Computed values

Within DFT (PBEsol), Fe7Ni (space group P-6m2) is found to have a lattice parameter along the a axis of 2.432 angstrom, a c lattice constant of 15.53 angstrom, a volumetric mass density of 9.386 g/cc, an average nearest-neighbor distance of 2.380 angstrom, a min. Fe–1NN distance of 2.368 angstrom and a maximum first-shell Fe–neighbour separation r_max of 2.457 angstrom.

Within DFT (PBEsol), PdNiIn3 (space group P3m1) (-1.5% uniaxial strain along [0001]) is found to have a lattice parameter along the a axis of 4.459 angstrom, a c lattice constant of 5.344 angstrom, a volumetric mass density of 9.195 g/cc, an average nearest-neighbor distance of 2.660 angstrom, a min. In–1NN distance of 2.652 angstrom and a maximum first-shell In–neighbour separation r_max of 3.289 angstrom.

Ag3Bi2SbS6 (space group P-3m1) was studied in DFT (PBE), where its lattice parameter along the a axis equals 4.021 angstrom, its c lattice constant equals 19.02 angstrom, its volumetric mass density equals 6.585 g/cc, its average nearest-neighbor distance equals 2.798 angstrom, its min. Bi–1NN distance equals 2.853 angstrom and its maximum first-shell Bi–neighbour separation r_max equals 2.854 angstrom.

Within DFT (PBEsol), TiMo2 (space group Fmmm) is found to have a lattice parameter along the a axis of 3.118 angstrom, a unit-cell edge length b of 4.517 angstrom, a c lattice constant of 13.12 angstrom, a volumetric mass density of 8.620 g/cc, an average nearest-neighbor distance of 2.670 angstrom and a min. Ti–1NN distance of 2.701 angstrom.

Sr2Mn6Si5 (space group I4/mmm) was studied in DFT (PBE), where its lattice parameter along the a axis equals 4.004 angstrom and its c lattice constant equals 27.39 angstrom.

L12 PdCu3 (space group Pm-3m) (-1% biaxial strain in the (111) plane) was studied in DFT (r2SCAN), where its lattice parameter along the a axis equals 3.659 angstrom, its volumetric mass density equals 10.07 g/cc, its average nearest-neighbor distance equals 2.571 angstrom, its min. Cu–1NN distance equals 2.571 angstrom, its maximum first-shell Cu–neighbour separation r_max equals 2.603 angstrom and its strain component in the direction normal to (111) equals 0.814 %. When unstrained PdCu3 (α', ordered Cu3Au type, Pm-3m) is measured, a = 3.662 Å.

Be3MnAu3Hg (space group R3) (+1.5% biaxial strain parallel to (0001)) was studied in DFT (PBEsol), where its lattice parameter along the a axis equals 7.187 angstrom, its c lattice constant equals 7.612 angstrom, its volumetric mass density equals 12.78 g/cc, its average nearest-neighbor distance equals 2.443 angstrom, its min. Be–1NN distance equals 2.369 angstrom and its maximum first-shell Be–neighbour separation r_max equals 2.810 angstrom.

Ag2NiSn (space group P4/nmm) (+1% biaxial strain parallel to (110)) was studied in DFT (PBEsol), where its lattice parameter along the a axis equals 4.149 angstrom, its c lattice constant equals 7.562 angstrom, its volumetric mass density equals 10.03 g/cc, its average nearest-neighbor distance equals 2.706 angstrom, its min. Ni–1NN distance equals 2.605 angstrom and its maximum first-shell Ni–neighbour separation r_max equals 2.966 angstrom.

CoNiSi4 (space group P4/mmm) was studied in DFT (PBE), where its lattice parameter along the a axis equals 3.821 angstrom, its c lattice constant equals 5.374 angstrom, its volumetric mass density equals 4.867 g/cc, its average nearest-neighbor distance equals 2.328 angstrom, its min. Co–1NN distance equals 2.323 angstrom and its maximum first-shell Co–neighbour separation r_max equals 2.323 angstrom.

Within DFT (r2SCAN), Th2P2SeS (space group P21/m) (P = 3 GPa) is found to have a lattice parameter along the a axis of 8.041 angstrom, a unit-cell edge length b of 3.991 angstrom, a c lattice constant of 8.207 angstrom, a volumetric mass density of 8.033 g/cc, an average nearest-neighbor distance of 2.838 angstrom and a min. P–1NN distance of 2.614 angstrom.

Within DFT (PBEsol), Co6TiSiGe5 (space group P6mm) is found to have a lattice parameter along the a axis of 4.924 angstrom, a c lattice constant of 7.618 angstrom, a volumetric mass density of 8.230 g/cc and an average nearest-neighbor distance of 2.407 angstrom.

Within DFT (r2SCAN), Al (space group Fm-3m) is found to have a lattice parameter along the a axis of 3.989 angstrom, a volumetric mass density of 2.823 g/cc, an average nearest-neighbor distance of 2.821 angstrom, a min. Al–1NN distance of 2.821 angstrom and a maximum first-shell Al–neighbour separation r_max of 2.821 angstrom. Measurements on it find a = 4.05 Å (pure aluminum) and a density of 2.7 g/cm³ (cubic, 293 K).

Within PBE+U, Ho2MnO4 (space group Cmce) is found to have a lattice parameter along the a axis of 5.645 angstrom, a unit-cell edge length b of 11.91 angstrom and a c lattice constant of 5.700 angstrom.

GdGaSn2 (space group I-42d) was studied in PBE+U, where its lattice parameter along the a axis equals 4.421 angstrom and its c lattice constant equals 42.61 angstrom.

Within DFT (LDA), Nb4AsP3 (space group C2) (-1% biaxial strain in the (001) plane) is found to have a lattice parameter along the a axis of 4.671 angstrom, a unit-cell edge length b of 11.20 angstrom, a c lattice constant of 4.738 angstrom, a volumetric mass density of 7.230 g/cc, an average nearest-neighbor distance of 2.496 angstrom and a min. Nb–1NN distance of 2.486 angstrom.

Within DFT (PBE), Ru5Co (space group P-3m1) (-3% biaxial strain parallel to (0001)) is found to have a lattice parameter along the a axis of 2.623 angstrom, a c lattice constant of 25.69 angstrom, a volumetric mass density of 12.24 g/cc, an average nearest-neighbor distance of 2.593 angstrom, a min. Co–1NN distance of 2.563 angstrom and a maximum first-shell Co–neighbour separation r_max of 2.623 angstrom.

Within DFT (PBEsol), Ge3Si (space group C2/m) is found to have a lattice parameter along the a axis of 7.944 angstrom, a unit-cell edge length b of 7.949 angstrom, a c lattice constant of 6.878 angstrom, a volumetric mass density of 4.604 g/cc, an average nearest-neighbor distance of 2.399 angstrom and a β (conventional cell) of 125.2 °.

ordered Ta0.5Nb0.5N (space group P-6m2) (P = 6 GPa) was studied in DFT (r2SCAN), where its lattice parameter along the a axis equals 2.929 angstrom, its c lattice constant equals 5.739 angstrom, its volumetric mass density equals 11.75 g/cc, its average nearest-neighbor distance equals 2.215 angstrom and its average nearest-neighbor distance at the 6-coordinate Nb site equals 2.223 angstrom.

Ba2HfO4 (space group I4/mmm) was studied in DFT (PBEsol), where its lattice parameter along the a axis equals 4.144 angstrom, its c lattice constant equals 13.44 angstrom, its volumetric mass density equals 7.441 g/cc and its average nearest-neighbor distance equals 2.243 angstrom.

Within DFT (PBE), alpha-cadmium sulfate (+3% biaxial strain parallel to (100)) is found to have a lattice parameter along the a axis of 6.443 angstrom, a unit-cell edge length b of 5.003 angstrom, a c lattice constant of 5.034 angstrom, a volumetric mass density of 4.267 g/cc, an average nearest-neighbor distance of 1.621 angstrom and a min. S–1NN distance of 1.474 angstrom. In the lab, CdSO4 (Pmn21) shows a = 6.558, b = 4.698, c = 4.719 Å (diffraction, on the paper's own axes). In the lab, unstrained CdSO4 (Pmn21) shows a density of 4.691 g/cm³ (given as specific gravity).

SnAl2 (space group Immm) (-0.8% biaxial strain parallel to (010)) was studied in DFT (PBE), where its lattice parameter along the a axis equals 3.051 angstrom, its unit-cell edge length b equals 3.982 angstrom, its c lattice constant equals 10.15 angstrom, its volumetric mass density equals 4.647 g/cc, its average nearest-neighbor distance equals 2.904 angstrom and its min. Al–1NN distance equals 2.831 angstrom.

MgZnO2 (space group Pmn21) (-1.5% uniaxial strain along [001]) was studied in DFT (PBE), where its lattice parameter along the a axis equals 3.317 angstrom, its unit-cell edge length b equals 5.698 angstrom, its c lattice constant equals 5.162 angstrom, its volumetric mass density equals 4.142 g/cc, its average nearest-neighbor distance equals 1.989 angstrom and its min. Zn–1NN distance equals 1.997 angstrom.

Within DFT (PBE), Zr4Mo5Fe3 (space group C2/m) ([010] axis strained uniaxially by -1%) is found to have a lattice parameter along the a axis of 9.205 angstrom, a unit-cell edge length b of 5.166 angstrom, a c lattice constant of 9.039 angstrom, a volumetric mass density of 8.321 g/cc, an average nearest-neighbor distance of 2.724 angstrom and a min. Fe–1NN distance of 2.552 angstrom.

antiperovskite Ca3PbO (space group Pm-3m) was studied in DFT (PBEsol), where its lattice parameter along the a axis equals 4.805 angstrom, its volumetric mass density equals 5.140 g/cc, its average nearest-neighbor distance equals 2.602 angstrom, its min. O–1NN distance equals 2.403 angstrom and its maximum first-shell O–neighbour separation r_max equals 2.403 angstrom. Measurements on Ca3PbO (Pm-3m) find a = 4.847 Å (diffraction).